## Sc3TiO6 (P-62m)
SevenNet-l3i5 (machine-learned potential) results
polycrystalline shear modulus in the Voigt-Reuss-Hill approximation: 34.88 GPa
isotropic Young's modulus in the Voigt–Reuss–Hill (VRH) scheme: 94.63 GPa
elastic constant C11: 132.7 GPa
elastic constant C12: 78.22 GPa
elastic constant C13: 83.31 GPa
elastic constant C33: 292.9 GPa

## ZnGeO3 (C2/c)
DFT (PBE) results
V/N: 12.6 Å³ per atom

## Tm2NiSi3 (P6/mmm)
DFT (PBE) results
V/N: 17.9 Å³ per atom

## HfTi2IrSi4 (Pm), biaxially strained by +1.2% in the (001) plane
r2SCAN meta-GGA results
cell length a: 5.045 Å
unit-cell edge length b: 3.822 Å
unit-cell parameter c: 6.266 Å
theoretical density: 7.956 g cm⁻³
average nearest-neighbor distance ⟨dNN⟩: 2.518 Å
shortest Hf nearest-neighbour distance: 2.650 Å

## GeIn2S2Te2 (Imm2)
DFT (PBEsol) results
V/N: 25.2 Å³ per atom

## ilmenite CdSnO3, uniaxial strain ∥ [0001]: +2.4%
HSE06@PBE results
calculated VBM–CBM gap: 2.67 eV
experiment: unstrained CdSnO3 (ilmenite, R-3): band gap 3.07 eV

## ordered Cd0.25Zn0.75Se0.5Te0.5 (Pm)
r²SCAN+D4 results
average electron effective mass: 0.11 m0

## RbCl (Pm-3m), -1% biaxial strain in the (110) plane
DFT (PBEsol) results
calculated smallest direct gap: 5.054 eV
experiment: unstrained RbCl (Fm-3m): band gap 8.29 eV

## In6SbAs2P3 (P31m)
PBEsol0 results
calculated VBM–CBM gap: 0.99 eV

## CrGeTe3 (R-3)
DFT-LDA results
V/N: 26.6 Å³ per atom
experiment: volume 27.36 Å³/atom (270 K, diffraction)

## Al3P2As (Pmm2), +2.4% shear strain between [001] and [100]
r2SCAN meta-GGA results
average electron effective mass: 0.31 m0

## ordered HfPtS3.5Se0.5 (Cm)
DFT (PBEsol) results
V/N: 20.6 Å³ per atom

## ordered HgS0.25Se0.25Te0.5 (P4/mmm), in the unit cell of Cd4SSeTe2
DFT (PBE) results
average nearest-neighbor distance ⟨dNN⟩: 2.897 Å
mean Hg-site bond distance (CN = 6): 2.950 Å

## BaSnO2 (P4mm)
rev-vdW-DF2 results
average electron effective mass: 0.42 m0

## rock-salt ZnTe (Fm-3m)
PBE+D3(BJ) results
density of electronic states g(E) within roughly 0.4 eV on either side of the Fermi level: 0.416 states/eV per atom
ΔE relative to the WZ phase: 201.2 meV/atom

## InB2N3 (Amm2)
rVV10 results
V/N: 11.8 Å³ per atom